Crystal	Space group	Case	experiment	Functional	Remark	Result
ordered PbS₀.₅Se₀.₅	-	2D sheet	-	PBE0@PBE	doubtful	valence band maximum below the vacuum level 4.84 eV
Hf₃NbN₄	P-1	C2/m ordering, 42% unlike pairs	-	r2SCAN meta-GGA	-	DOS within ~0.4 eV of EF 0.289 states/eV per atom
In₆P₅As	P3m1	-	-	r2SCAN+rVV10	doubtful: it includes the strain energy of another functional's geometry	heat of formation -0.33 eV atom⁻¹
PtReTe₄	P2/m	-	-	rev-vdW-DF2	-	mean distance d_avg of the 3 nearest atoms from the Te site 2.710 Å
hexagonal GeSb₄Te₇	P-3m1	-	a = 4.21, c = 23.65 Å (hexagonal), density = 6.503 g/cm³ (trigonal, calculated from lattice parameters)	rVV10	-	unit-cell edge length a 4.378 Å; lattice parameter c 23.95 Å; theoretical density 6.069 g/cm3; mean nearest-neighbour (NN) spacing 3.072 Å
ordered Ge₀.₅Si₂Sn₀.₅C₂	P3m1	+2% (10-10) biaxial strain	-	SCAN	-	DOS within ~0.2 eV of EF 0.117 states/eV per atom
TiNiAl₂	Pmc2₁	-	-	DFT (PBEsol)	-	theoretical density 4.745 g/cm3; mean nearest-neighbour (NN) spacing 2.618 Å; unit-cell edge length a 4.312 Å; cell parameter along the b axis 5.440 Å; lattice parameter c 4.789 Å; mean distance d_avg of the 12 nearest atoms from the Ni site 2.694 Å
CuPt-ordered InAs₀.₅Sb₀.₅	-	-	InAs0.5Sb0.5 (alloy, zinc blende, F-43m): band gap = 0.11 eV (film, 5 K, magneto-infrared transmission)	HSEsol	-	theoretical electronic band gap 0.00 eV
ordered Cd₀.₅Hg₀.₅S₀.₇₅Se₀.₂₅	R3m	-	-	MACE-MPA-0 (machine-learned potential)	-	bulk modulus K 46 GPa
ordered Na₀.₅Li₀.₅BF₄	Amm2	+1% (010) biaxial strain	-	DFT (PBEsol)	-	CBM effective mass 0.67 mₑ
Ba₄Nb₂O₉	P6₃/m	+0.8% (0001) biaxial strain	-	DFT (PBEsol)	-	unit-cell edge length a 6.101 Å; lattice parameter c 16.38 Å; theoretical density 5.531 g/cm3; mean nearest-neighbour (NN) spacing 2.150 Å; shortest O–X distance (X in the first shell) 1.889 Å; maximum distance from O to its first-shell neighbors 2.159 Å
bcc Cs	-	-	bulk modulus = 2 GPa (measurement temperature between 1 and 300 K)	DFT (PBEsol)	-	bulk modulus K 2 GPa
FeGeSi	Ima2	+1.8% [001]/[100] shear strain	-	DFT (PBEsol)	-	DOS within ~0.2 eV of EF 0.417 states/eV per atom; spin polarization around the Fermi energy -23.44 %; maximum local spin moment 1.258 Bohr magnetons
Fe3Co2Pd	P-3m1	-	-	EAM (force field)	-	bulk modulus K 185 GPa
In6AlN7	C2/m	-	-	r2SCAN+rVV10	-	heat of formation -0.15 eV atom⁻¹
Fe2BiCl	-	sheet	-	DFT (PBE)	-	total magnetic moment per atom 1.26 μB per atom
MnP-type PtGe	Pnma	-	-	DFT (PBEsol)	-	DOS within ~0.2 eV of EF 0.245 states/eV per atom
ordered Sn₀.₂₅Ge₀.₂₅Si₀.₅O₂	Pm	+1% (001) biaxial strain	-	HSE06@PBE	-	theoretical electronic band gap 4.08 eV
ordered Hf₀.₇₅Zr₀.₂₅O₂	Amm2	+3.38% [010]/[100] shear strain	-	DFT (PBE)	-	theoretical electronic band gap 4.28 eV
antiperovskite Ca₃PbO	Pm-3m	-	-	DFT (PBE)	-	bulk modulus K 50 GPa
CoCrS2Br2	-	sheet	-	DFT-LDA	-	unit-cell edge length a 3.375 Å; cell parameter along the b axis 4.460 Å; mean nearest-neighbour (NN) spacing 2.299 Å; out-of-plane distance between the outermost atoms 5.450 Å
CoPdNiSi₆	Imm2	-	-	r2SCAN meta-GGA	-	average volume per atom 13.6 Å3/atom
LiV₂O₄	P2₁/m	-	-	DFT (PBE)	-	closest interatomic contact involving vanadium 1.941 Å
CdSnS₂	P4/nmm	-	-	rev-vdW-DF2	-	DOS within ~0.2 eV of EF 0.209 states/eV per atom